DFT results

Within PBEsol, Ba2Y2AgAuSe2Te4 (space group Amm2) is found to have a speed of sound (shear waves, polycrystal) of 1.926 km s⁻¹ and a θD from elastic constants of 208.2 K.
Within SevenNet-l3i5 (machine-learned potential), CeSnO₄ (space group P4/mmm, #123) (biaxially strained by -4.5% in the (001) plane, cell otherwise fixed) (remark: without LO-TO splitting) is found to have a highest phonon wavenumber at q = 0 (without LO–TO splitting) of 636 cm^-1.
BaCuAgVS4 (space group C2) was studied in r2SCAN (remark: doubtful: the cell and its end members may not have kept one structure), where its ΔH_mix relative to BaAg₂VS₄ (I222) and BaCu₂VS₄ (I222) equals 0.611 meV/atom.
CdZn₂Te₃ (space group Cmc2₁, #36) was studied in r²SCAN+rVV10, where its formation energy from the elements equals -0.51 eV/atom.
As measured, FeCo2Ga (Fm-3m) has a saturation moment per atom of 1.26 μB. FeCo2Ga (space group Fm-3m) was studied in LDA, where its magnetization M equals 1.23 μB/atom.
Cs₂GeCl₂Br₂ (space group I4/mmm, #139) was studied in mBEEF, where its average electron effective mass equals 0.33 m₀.
Within PBEsol, AlB₂P₂As (space group I4̄m2, #119) (ε_biax = +1.5% in the (100) plane) is found to have a softest optical mode frequency at q = 0 (negative if unstable) of 146.0 cm^-1, a direction-averaged lattice contribution to the thermal conductivity at room temperature of 103.3 W/m·K, a lattice contribution to the thermal conductivity normal to the c axis at room temperature of 122.7 W/m·K and a direction-averaged lattice contribution to the thermal conductivity at room temperature with every element isotopically pure of 105.4 W/m·K.
Mg2InPN4 (space group Pmn21) was studied in HSE06, where its computed lowest direct bandgap equals 3.240 eV.
Ga₂Al₅P₄Sb₃ (space group R3m, #160) (ε_biax = +4.5% in the (112̄0) plane) was studied in PBEsol, where its softest optical mode frequency at q = 0 (negative if unstable) equals 33.65 cm^-1.
Within PBEsol, HfZr₂N₃ (space group P6̄m2, #187) (fixed HfNb₂N₃ cell) is found to have a bulk resistivity at room temperature of 12.3 micro-ohm cm.
MnWF6 (space group R-3) was studied in HSE12s (remark: doubtful), where its computed band gap Eg equals 2.39 eV.
InAlTe₂ (space group I4/mcm, #140) was studied in WC, where its computed band gap Eg equals 0.00 eV.